crystal & space group & system & theory & remark & result & experiment \\
\hline
Si2C3 & R-3m & - & r2SCAN & - & density of states within about 0.2 eV of the Fermi energy 0.184 states/eV per atom & - \\
WMo3N4 & P-6m2 & - & PET-OMat-S (machine-learned potential) & - & C44 211.2 GPa & - \\
PbSi5C6 & P3m1 & - & PBE & - & formation energy 0.2 eV atom⁻¹ & - \\
yttrium oxyselenide (Y2O2Se) & P-3m1 & uniaxially strained by +2% along [0001], zero transverse strain & PBE & - & conduction-band effective mass 0.64 mₑ & - \\
TiMoN & R3m & - & SevenNet-0 (machine-learned potential) & - & K0 261 GPa & - \\
Al2PSb & R3m & +0.8% (0001) biaxial strain & PBE & - & lowest zone-centre optic mode frequency (negative when imaginary) 78.05 cm^-1 & - \\
RuRh & R-3m & - & LDA & - & density of states within about 0.2 eV of the Fermi energy 0.986 states/eV per atom; mean carrier speed at the Fermi energy 6.387 10⁵ m/s & - \\
Na2Mn2CS & P4mm & - & SevenNet-l3i5 (machine-learned potential) & doubtful: it relaxed to a cell whose proportions differ from the given one's by over 8%; without LO-TO splitting & top zone-centre optical mode 640 cm^-1 & - \\
Ge7Se6Te & C2/m & - & LAK & - & formation energy 0.0 eV atom⁻¹ & - \\
In4Se3S & P3m1 & - & PBE+D3(BJ) & - & volume per atom 29 A^3/atom & - \\
manganous sulfide (MnS) & R-3m & -1.5% (0001) biaxial strain & PET-OMat-S (machine-learned potential) & - & volume per atom 15 A^3/atom & unstrained MnS (F-43m): volume = 21.95 Å³/atom (diffraction) \\
BaNi2As2O8 & R-3 & - & PBEsol & - & largest single-site spin moment (m_max) 1.521 μB & ordered moment = 2 μB (for Ni, 4.2 K, neutron diffraction) \\
BaFe2HfO6 & P4/mmm & - & BLYP & doubtful: it includes the strain energy of another functional's geometry & formation energy -2.0 eV atom⁻¹ & - \\
Cd2SeTe & P3m1 & - & BLYP & doubtful: the gap is so narrow that the bands may be crossed or inverted & theoretical lowest direct band-gap energy E_dir 0.016 eV & - \\
WMo3S7Se & P3m1 & - & HSE06@PBE & - & theoretical bandgap 1.1 eV & - \\
Sb2AsPO10 & C2 & -1.5% uniaxial strain along [001] & PBE & - & maximum distance from P to its first-shell neighbors 1.559 Å; mean strain normal to the load axis 0.111 % & - \\
InAlPSb & P3m1 & - & MACE-MPA-0 (machine-learned potential) & - & G_Hill 25.38 GPa; Hill Young's modulus EH 66.52 GPa; C11 91.30 GPa; C12 45.24 GPa; C13 34.01 GPa; C33 118.3 GPa & - \\
copper zinc tin sulphide (Cu2ZnSnS4) & I-42m & under uniaxial strain of +1.6% in the [001] direction & MACE-MPA-0+D3(BJ) (machine-learned potential) & - & energy relative to the unstrained structure 0.622 meV atom⁻¹; uniaxial stress σ (positive in tension) 0.635 GPa & - \\
Sr2TiMnTe6 & P-3m1 & - & PBEsol & - & density of states within about 0.2 eV of the Fermi energy 0.586 states/eV per atom; spin polarization near the Fermi level 14.14 %; largest single-site spin moment (m_max) 3.116 μB & - \\
YGa2N3 & Immm & - & PBEsol & without LO-TO splitting & top zone-centre optical mode 594 cm^-1 & - \\
SrZnS2 & R-3m & - & MACE-MPA-0 (machine-learned potential) & - & lowest zone-centre optic mode frequency (negative when imaginary) -44.43 cm^-1 & - \\
CdGeBr6 & R3 & - & LDA & doubtful: it includes the strain energy of another functional's geometry & formation energy -0.9 eV atom⁻¹ & - \\
wurtzite aluminium antimonide & P63mc & -3% (0001) biaxial strain & PBEsol & - & volume per atom 28 A^3/atom & unstrained AlSb (F-43m): volume = 28.86 Å³/atom (diffraction) \\
BC2As & Pmm2 & +2% (100) biaxial strain & PBE & - & density of states within about 0.2 eV of the Fermi energy 0.025 states/eV per atom & - \\
Ge5Se4Te & C2/m & at a pressure of 2 GPa & PET-OMat-S (machine-learned potential) & - & volume per atom 23 A^3/atom & - \\
Fe2CoPt & Cmmm & - & PBEsol & - & volume per atom 12 A^3/atom & - \\
Fe3GaB & Pm-3m & with the lattice vectors of Fe3GaN & PBEsol & - & avg. NN distance rNN 2.021 Å; avg. NN distance at the B site (6 neighbors) 1.866 Å & - \\
bismuth scandium oxide (BiScO3) & P4mm & - & GLLB-SC & - & theoretical bandgap 3.1 eV & - \\
AuGaGeSe4 & I-4 & shear strain of +4.5% between the [001] and [100] directions & HSE06@PBE & - & theoretical bandgap 1.2 eV & - \\
lithium iron(II) phosphate (LiFePO4) & Pnma & - & PBEsol & not the ground state & largest single-site spin moment (m_max) 3.331 μB & ordered moment = 3.8 μB (olivine, for Fe, neutron diffraction) \\
MoO2 & Fd-3m & - & r2SCAN & - & K0 95 GPa & - \\
platinum monogermanide (PtGe) & F-43m & - & PBEsol & - & theoretical density 10.40 g cm⁻³; avg. NN distance rNN 2.403 Å; lattice parameter along the a axis 5.549 Å; avg. NN distance at the Pt site (4 neighbors) 2.403 Å & - \\